DFT results

1. monoclinic Pd3Cu7 [C2/m], +1.2% uniaxial strain along [001]: MACE-MPA-0 (machine-learned potential) volume 13.2 Å³/atom
2. trigonal CsCaSbCl6 [P312]: revTPSS volume 37.8 Å³/atom
3. CsRb3Gd4Se8 [R-3m]: DFT-HSE06 volume 32.0 Å³/atom
4. tetragonal TaZr4W5 [P4/mmm]: optPBE-vdW volume 18.6 Å³/atom
5. LuGaO3 [C2/m]: SevenNet-l3i5 (machine-learned potential) volume 12.3 Å³/atom
6. rhombohedral Cd3Mg2Te5 [R3m], +1.6% biaxial strain in the (0001) plane: PET-OMAD-S (machine-learned potential) volume 34.5 Å³/atom
7. monoclinic Al5P3As2 [C2]: PET-MAD-S 1.6 (machine-learned potential) volume 21.4 Å³/atom
8. monoclinic C5H8O3S2 [P21/c], at 1 GPa: HSE06+D3 volume 10.2 Å³/atom [lab value: C5H8O3S2 (P21/c) at ambient pressure: volume 11.37 Å³/atom (150 K, diffraction)]
9. tetragonal ZrTaRu2 [P4/mmm], -1.2% uniaxial strain along [100]: DFT-HSE06 volume 16.3 Å³/atom
10. CoAu2Sn4 [C2/m]: DFT-PBEsol volume 21.1 Å³/atom
11. orthorhombic Co2PtNi [Amm2], -1.5% biaxial strain in the (100) plane: DFT-PBEsol volume 11.4 Å³/atom
12. monoclinic Sr2Li2TiSe5 [C2/m]: DFT-PBEsol volume 22.9 Å³/atom
13. monoclinic La4ZnCd2HgSi4 [C2], at 6 GPa: PET-OMAD-S (machine-learned potential) volume 21.9 Å³/atom
14. monoclinic Li3VO4 [P2/c]: PET-OMAD-S (machine-learned potential) volume 8.3 Å³/atom [lab value: Li3VO4 (Pmn21): volume 10.65 Å³/atom (diffraction)]
15. RbAgF6 [R-3m]: PET-MAD-S 1.6 (machine-learned potential) volume 16.0 Å³/atom
16. tetragonal Sc3CoMn2 [P4/mmm]: PET-OMat-S (machine-learned potential) volume 16.6 Å³/atom
17. Pt2B [P4/mmm]: DFT-r2SCAN volume 13.0 Å³/atom
18. C23H11F5O2S2 [P-1], at 0.5 GPa: DFT (LDA) (remark: doubtful: the cell isn't fully relaxed) volume 9.5 Å³/atom [lab value: C23H11F5O2S2 (P-1) at ambient pressure: volume 11.21 Å³/atom (293 K, diffraction)]
19. HfVSn3S10 [P3m1]: r2SCAN+D3(BJ) volume 21.7 Å³/atom
20. 21R-SiC [R3m]: PET-OMat-S+D3(BJ) (machine-learned potential) volume 10.3 Å³/atom [lab value: SiC (P3m1): volume 10.34 Å³/atom (diffraction)]
21. hexagonal CeNiMg [P-62m]: DFT-PBEsol volume 19.6 Å³/atom
22. tetragonal Sc6Ru4FeCo [P4/mmm], +3% uniaxial strain along [100]: DFT-HSE06 (remark: doubtful) volume 16.8 Å³/atom
23. monoclinic CsKLaBiSe4 [P2/m]: DFT-HSE06 volume 33.8 Å³/atom
24. trigonal NbWMn4 [P-3m1], +2% biaxial strain in the (0001) plane: PET-MAD-S 1.6 (machine-learned potential) volume 12.7 Å³/atom
25. Sn3Si2 [R-3m], +1% biaxial strain in the (0001) plane: DFT-r2SCAN volume 29.2 Å³/atom
26. Hg5BeS3Se3 [P3m1]: DFT-PBEsol volume 25.2 Å³/atom
27. orthorhombic MoCo3NiSi7 [Pmm2]: optPBE-vdW volume 13.5 Å³/atom
28. monoclinic Cs2Rb2TeSe [P21/m]: MACE-MPA-0+D3(BJ) (machine-learned potential) volume 49.2 Å³/atom
29. Si5Ge4Sn [Imm2], -2.4% uniaxial strain along [001]: DFT-r2SCAN volume 22.2 Å³/atom
30. rhombohedral RbIF6 [R-3m]: AM05 volume 18.7 Å³/atom
31. Sc5Ag4Cd [P4/mmm]: optB86b-vdW volume 20.0 Å³/atom
32. HoTeH [P-6m2]: BEEF-vdW (remark: not the ground state) volume 20.4 Å³/atom